First-principles data

According to HSE06 hybrid DFT, Ag<sub>3</sub>Mg<sub>2</sub>TaO<sub>6</sub> in C2/m, no. 12 has a calculated least direct gap of 2.93 eV and a calculated band gap with spin-orbit coupling of 2.91 eV.

According to HSE06 hybrid DFT, Pm<sub>2</sub>Sn<sub>2</sub>O<sub>7</sub> in Fd-3m, no. 227 (remark: 4f levels left out) has a calculated least direct gap of 4.55 eV and a calculated band gap with spin-orbit coupling of 4.54 eV.

According to HSE06 hybrid DFT, rhombohedral AcBiAl2O6 in R3 has a calculated least direct gap of 4.91 eV, a density of 8.64 g/cm³ and an energy above competing phases of 48 meV/atom.

According to HSE06 hybrid DFT, Na<sub>2</sub>Ca(O<sub>2</sub>)<sub>2</sub> in P2<sub>1</sub>/c, no. 14 has a calculated least direct gap of 4.55 eV, a density of 2.81 g/cm³ and an energy above competing phases of 74 meV/atom.

At the HSE06 hybrid DFT level, CsSmS<sub>2</sub> in P6<sub>3</sub>/mmc, no. 194 (remark: 4f levels left out) shows a calculated least direct gap of 3.62 eV and a calculated band gap with spin-orbit coupling of 3.04 eV.

According to HSE06 hybrid DFT, Li<sub>2</sub>CrO<sub>4</sub> in Fd-3m, no. 227 has a calculated least direct gap of 3.63 eV.

At the HSE06 hybrid DFT level, cubic double perovskite Sr<sub>2</sub>AlTaO<sub>6</sub> shows a calculated least direct gap of 5.23 eV and a calculated band gap with spin-orbit coupling of 5.13 eV.

At the HSE06 hybrid DFT level, SrFeN<sub>2</sub> in P-1, no. 2 shows a calculated least direct gap of 1.03 eV.

According to HSE06 hybrid DFT, CoGaAl2O6 in R3 has a calculated least direct gap of 4.67 eV and a calculated band gap with spin-orbit coupling of 4.65 eV.

According to HSE06 hybrid DFT, AgGaSi<sub>3</sub>H<sub>2</sub>Cl<sub>3</sub> in C2/m, no. 12 has a calculated least direct gap of 2.24 eV.

In the lab, InS (Pnnm) shows a smallest direct gap of 2.45 eV (single crystal, 290 K, electroreflectance) and a density of 5.18 g/cm³. According to HSEsol, orthorhombic InS has a calculated least direct gap of 2.48 eV, a density of 5.18 g/cm³ and an energy above competing phases of -42 meV/atom.

According to HSE06+D3, GaI in Cmcm has a calculated least direct gap of 1.74 eV, a calculated band gap with spin-orbit coupling of 1.64 eV, a density of 5.55 g/cm³ and an energy above competing phases of 45 meV/atom.

Experiment gives GaAlO3 (alloy, R-3c) a band gap of 6.45 eV (film, XPS energy-loss onset). According to HSE06 hybrid DFT, monoclinic GaAlO3 in C2/m has a calculated least direct gap of 5.22 eV, a calculated band gap with spin-orbit coupling of 5.15 eV, a density of 4.89 g/cm³ and an energy above competing phases of 1 meV/atom.

At the HSE06 hybrid DFT level, Ba2BeSiO2N2 in C2/m shows a calculated least direct gap of 4.14 eV.

At the HSE06 hybrid DFT level, BaPbO<sub>2</sub> in C2/c, no. 15 shows a calculated least direct gap of 2.57 eV.

According to HSE06 hybrid DFT, Cu<sub>2</sub>WTe<sub>4</sub> in Pban, no. 50 has a calculated least direct gap of 1.18 eV and a calculated band gap with spin-orbit coupling of 0.94 eV.

At the r2SCAN meta-GGA level, Zn<sub>2</sub>SCl<sub>2</sub> in I-4m2, no. 119 shows a calculated least direct gap of 3.63 eV.

According to HSE06+D3, PbPdO3 in R-3 has a calculated least direct gap of 2.66 eV, a calculated band gap with spin-orbit coupling of 2.03 eV, a density of 8.04 g/cm³ and an energy above competing phases of 116 meV/atom.

At the HSE06 hybrid DFT level, Sr<sub>9</sub>In<sub>2</sub>As<sub>6</sub>Te<sub>3</sub> in C2/m, no. 12 shows a calculated least direct gap of 1.42 eV and a calculated band gap with spin-orbit coupling of 1.31 eV.

At the HSE06 hybrid DFT level, Ba<sub>3</sub>Sc<sub>2</sub>Te<sub>2</sub>O<sub>12</sub> in P4<sub>2</sub>/mcm, no. 132 shows a calculated least direct gap of 4.59 eV.

According to HSE06 hybrid DFT, VO(AsO<sub>4</sub>) in P2<sub>1</sub>/c, no. 14 has a calculated least direct gap of 3.83 eV and a calculated band gap with spin-orbit coupling of 3.80 eV.

At the HSE06 hybrid DFT level, ordered SiSe<sub>0.5</sub>S<sub>1.5</sub> in P2<sub>1</sub>/c, no. 14 shows a calculated least direct gap of 4.00 eV and a calculated band gap with spin-orbit coupling of 3.89 eV.

According to HSE06 hybrid DFT, Lu<sub>2</sub>O<sub>2</sub>Se in P-3m1, no. 164 has a calculated least direct gap of 3.14 eV and a calculated band gap with spin-orbit coupling of 2.89 eV.

According to HSE06 hybrid DFT, Mo<sub>5</sub>O<sub>12</sub> in P2<sub>1</sub>3, no. 198 has a calculated least direct gap of 1.97 eV and a density of 3.50 g/cm³.